Simulation summary

Rb2NaAlCl6 (Fm-3m); PBEsol; median energy of the optical transitions: 9.656 eV
BaCO3 (R3m); r2SCAN+rVV10 (remark: doubtful: it relaxed to a cell whose proportions differ from the given one's by over 8%); volume: 14.3 Å³ per atom [observed: BaCO3 (Pnma): volume = 15.19 Å³/atom (diffraction)]
Ca2SnS3 (P-3m1); PBEsol; bulk modulus: 61 GPa
TiVTa2O8 (Imm2); r2SCAN; formation energy: -3.05 eV per atom
In2Al2PSb3 (R3m); GAM; formation energy: 0.17 eV per atom
inverse spinel MgGa2O4 (Imma); MN12-SX; theoretical band gap: 4.78 eV
Al2GaB2P5 (Cm); vdW-DF3-opt1; volume: 16.5 Å³ per atom
Ba3SrNb2O9 (P-3m1), (10-10) plane strained biaxially by -1.5%; r2SCAN+D3(BJ)+SOC; volume: 15.2 Å³ per atom [observed: unstrained Ba3SrNb2O9 (P63/mmc): volume = 16.33 Å³/atom (diffraction)]
CdAs2O6 (P-31m); LDA; theoretical band gap: 2.45 eV
Ag2ZnSiSTe3 (Cm), using the Ag2CdSiSTe3 cell parameters; B3LYP; theoretical smallest direct gap: 1.069 eV
Mg2CdZn3S6 (P3m1); MACE-MPA-0 (machine-learned potential) (remark: without LO-TO splitting); highest zone-center phonon frequency: 323 cm⁻¹
HfCu2 (P6/mmm), (0001) plane strained biaxially by +2.25%; PET-OMat-S (machine-learned potential) (remark: without LO-TO splitting); highest zone-center phonon frequency: 210 cm⁻¹
Sn2AlTaO6 (R-3); AM05; mean electron effective mass: 0.54 electron masses
1T-VS2 (P-3m1), [11-20] axis strained uniaxially by +1.2%; r2SCAN+D3(BJ) (remark: without LO-TO splitting); highest zone-center phonon frequency: 392 cm⁻¹ [observed: unstrained VS2 (P-3m1): highest zone-centre phonon = 390 cm⁻¹ (powder, 5 K, far-infrared absorption in a CsI pellet)]
Ir2RhCu (I-4m2); HSE06; theoretical band gap: 0.00 eV
Na3Ba3P2Sb (P-62m); PBEsol (remark: doubtful); mean electronic relative permittivity: 9.300; long-wavelength refractive index (mean over directions): 3.050
C5N4 (R3c), 2 GPa; r2SCAN+D3(BJ) (remark: without LO-TO splitting); highest zone-center phonon frequency: 2377 cm⁻¹
NaCl-type CdS, +1% uniaxial deformation along [110], cell otherwise fixed; sX-LDA; theoretical band gap: 0.93 eV [observed: unstrained CdS (phase not stated): band gap = 2.4 eV (direct, bulk)]
CaZn4Se4Te (Imm2), applied [100]–[010] shear of +4.5%; PBEsol; energy relative to the unstrained cell: 1.766 meV/atom; shear stress: 0.493 GPa
AlBN2 (P-4m2), 7.5 GPa; r2SCAN; lowest optical phonon at the zone centre (negative if imaginary): 249.9 cm⁻¹; mean lattice thermal conductivity at 300 K: 156.2 W/(m K); lattice thermal conductivity across the c axis at 300 K: 180.2 W/(m K); mean lattice thermal conductivity at 300 K with a single isotope of each element: 161.1 W/(m K)
CsBr3 (P-1); PBEsol; lowest optical phonon at the zone centre (negative if imaginary): 16.07 cm⁻¹
CrSi2 (P4/mmm); PBEsol (remark: not the ground state); formation energy: -0.21 eV per atom [observed: CrSi2 (C40, P6222): formation enthalpy = -100.4 kJ/mol (298 K)]
CaLuSeS (R3m); WC; density of states within about 0.2 eV of the Fermi level: 0.334 states/eV per atom; mean Fermi velocity: 6.475 10⁵ m/s
CrMoAu10 (C2/m); r2SCAN; density: 16.90 g/cm³; mean distance to the nearest neighbour: 2.863 Å; lattice constant a: 9.760 Å; lattice constant b: 8.743 Å; lattice constant c: 4.996 Å; β of the conventional cell: 102.5 °
CrAsS4 (C2/m); PBEsol+DMFT; largest lasting moment of a d shell in the paramagnet: 2.847 μB; largest instantaneous moment of a d shell: 3.137 μB
La2YCu3O6 (C2/m); PBEsol; bulk modulus: 115 GPa
AuAgCuZn (F-43m); r2SCAN; resistivity at 300 K: 5.5 μΩ cm
Zn4SSe2Te (R3m); PBEsol; density of states within about 0.2 eV of the Fermi level: 0.195 states/eV per atom
ZrTiPd (I4mm); PBEsol+DMFT; largest lasting moment of a d shell in the paramagnet: 0.166 μB; largest instantaneous moment of a d shell: 1.647 μB; mass enhancement of the quasiparticles: 1.107
TePI (P3m1); LDA; bulk modulus: 32 GPa
Sr2Pd2Ag (Immm), applied [010]–[100] shear of +2.25%; r2SCAN; lowest optical phonon at the zone centre (negative if imaginary): 70.88 cm⁻¹
PdCuAsO (P4/nmm); r2SCAN; lowest optical phonon at the zone centre (negative if imaginary): 30.72 cm⁻¹